Calculated properties

Compound	Symmetry	Case	lab value	Method	Remark	Result
AuAg2	Immm	-	-	SevenNet-0 (machine-learned potential)	-	ΔHf -0.05 eV/atom
Au7CuAl2	I4/mmm	-	-	HSE06	doubtful: it includes the strain energy of another functional's geometry	ΔHf -0.18 eV/atom
AgCuFe2O4	P-6m2	neutral Cu antisite on the Fe site, simulation box of 32 atoms	-	GGA-PBEsol	doubtful: it relaxed to a cell whose proportions differ from the given one's by over 8%	D(E) averaged from about 0.4 eV below to about 0.4 eV above EF 0.632 states/eV per atom; spin polarization ratio near the Fermi energy -76.75 %; total magnetic moment per cell 8.929 Bohr magnetons; largest atomic spin magnetic moment 1.118 Bohr magnetons
Cr4GeC2P	P-6m2	Se atom occupying a P lattice site, sublattice concentration 1/4	-	HSE06	doubtful: it includes the strain energy of another functional's geometry	substitution energy -0.23 eV
Au5Ag4In6	Cm	Pb substituting for Ag (site 3 of 4), 1 in 12	-	GGA-PBEsol	-	D(E) averaged from about 0.4 eV below to about 0.4 eV above EF 0.353 states/eV per atom
SrZnGa	Imm2	neutral Ga monovacancy, simulation box of 24 atoms	-	r²SCAN	-	D(E) averaged from about 0.4 eV below to about 0.4 eV above EF 0.459 states/eV per atom
MgCuZn2Se4	I-42m	(1 0 0) surface, 5.6 Å thick film	-	r²SCAN+D3(BJ)	doubtful: it includes the strain energy of another functional's geometry	surface energy 1.16 J/m2
ordered LaP0.2As0.8	Immm	(0 1 0) surface, 12.2 Å thick film	-	rev-vdW-DF2	-	computed VBM–CBM gap 0.00 eV
Lu2ZrO5	Cmcm	(1 1 0) surface, 7.6 Å thick film	-	HSE06	-	electron affinity (EA) 1.52 eV
Cu2Pd5	C2/m	-	-	PBEsol+DMFT	-	long-time d-shell moment in the paramagnet (maximum over sites) 0.092 Bohr magnetons; maximum equal-time d-shell moment 0.672 Bohr magnetons; ratio of the quasiparticle effective mass to the band mass 1.135
SrRhGa3	I4mm	neutral Rh monovacancy, 25-atom supercell, referenced to the pure elements	-	r²SCAN	-	ΔEf 1.75 eV
ScTiIr	P-62m	(10-10) surface, 3.8 Å thick film	-	vdW-DF3-opt1	doubtful: it includes the strain energy of another functional's geometry	surface energy 2.14 J/m2
Zr2GaN	R3m	(11-20) surface, 4.8 Å film	-	r²SCAN+SOC	-	D(E) averaged from about 0.2 eV below to about 0.2 eV above EF 0.636 states/eV per atom
ordered VPtS0.5Se3.5	Pm	-	-	HSE06+D3(BJ)	-	largest atomic spin magnetic moment 1.324 Bohr magnetons
SnSi2Ge3	Pm	neutral Ge antisite on the Si site (site 2 of 4), 24-atom supercell, referenced to the pure elements	-	MACE-MPA-0 (machine-learned potential)	-	ΔEf -0.09 eV
YZnGa3	-	film, in (100) orientation,, ca. 8 Å thick	-	HSEsol	doubtful	D(E) averaged from about 0.2 eV below to about 0.2 eV above EF 0.239 states/eV per atom
La2Pd3AuAs4	C222	Zr substituting for La, 1 in 6	-	HSE06	-	D(E) averaged from about 0.4 eV below to about 0.4 eV above EF 0.281 states/eV per atom
Sc4O5	I4/m	-	-	LDA	doubtful: it includes the strain energy of another functional's geometry	ΔHf -3.76 eV/atom
CdSe (cadmium selenide)	Pmmn	(1 0 0) surface, 8.6 Å thick film	CdSe (P63mc): ionisation energy 6.62 eV (photoemission)	r²SCAN	-	valence band maximum below the vacuum level 6.10 eV
Ni4CuAl3	P4/mmm	-	-	r²SCAN	-	cell parameter a 2.862 Å; c-axis lattice parameter 11.23 Å; theoretical density 6.844 g/cm³; mean nearest-neighbour (NN) spacing 2.452 Å; minimum interatomic distance 2.433 Å
Pt4S4Se3Te	Pm	neutral S-on-Pt antisite (site 2 of 4), 24-atom cell, from the pure elements	-	HSE06+D3(BJ)	doubtful: it includes the strain energy of another functional's geometry	ΔEf 2.79 eV
CaZn4Ge3	P4/mmm	neutral Ca monovacancy, 32-atom supercell, referenced to the pure elements	-	MACE-MPA-0 (machine-learned potential)	-	ΔEf 2.22 eV
Ta3Sn	P4/mmm	Bi atom occupying a Sn lattice site, sublattice concentration 1/8	-	HSE06	-	substitution energy 1.23 eV
HfZrBi	Pnma	(001) surface, 14.2 Å film	-	BLYP	-	E_vac − EF 2.81 eV
Cu4TlS3	P4/mmm	-	-	optB86b-vdW	-	D(E) averaged from about 0.4 eV below to about 0.4 eV above EF 0.488 states/eV per atom
VMoN	P4/nmm	(1 0 0) surface, 5.8 Å thick film	-	GGA-PBEsol	-	surface energy 2.81 J/m2
Heusler Co2FeSi	-	Mg atom occupying a Si lattice site, sublattice concentration 1/8	-	r²SCAN	doubtful	spin polarization ratio near the Fermi energy 35.08 %
V3Co13	Amm2	neutral interstitial H, simulation box of 32 atoms	-	r²SCAN	doubtful	D(E) averaged from about 0.4 eV below to about 0.4 eV above EF 0.916 states/eV per atom; spin polarization ratio near the Fermi energy -41.74 %; total magnetic moment per cell 31.67 Bohr magnetons; largest atomic spin magnetic moment 1.840 Bohr magnetons
RbI3 (rubidium triiodide)	Pnma	-	-	r²SCAN	-	volume 45.7 Å³ per atom
Sc4GeTe4	C2/m	-	-	r²SCAN+SOC	-	D(E) averaged from about 0.4 eV below to about 0.4 eV above EF 0.133 states/eV per atom
CaSn2S3	I4/mmm	(1 1 0) surface, 8.6 Å thick film	-	r²SCAN	-	computed smallest valence-to-conduction band gap at the same k-point 0.892 eV
In2GaP3	R3	neutral P antisite on the Ga site (site 2 of 2), simulation box of 24 atoms	-	HSE06	-	computed maximum gap around the Fermi energy 0.685 eV; computed E_gap (HOMO-LUMO) 0.685 eV